{"formula": "MgCo6Ge6", "sg": "P6/mmm, no. 191", "xc": "PBE", "energy of formation [eV per atom]": -0.2}
{"formula": "RhTe6Cl3", "sg": "R-3c, no. 167", "xc": "r2SCAN+rVV10", "energy of formation [eV per atom]": -0.5}
{"formula": "half-Heusler LiZnN", "xc": "r2SCANh", "energy of formation [eV per atom]": -0.4, "observed": "formation enthalpy -137 kJ/mol (powder, high-temperature oxide melt drop solution calorimetry)"}
{"formula": "BiCuPd2O6", "sg": "Cmmm", "xc": "r2SCAN+rVV10", "energy of formation [eV per atom]": -0.8}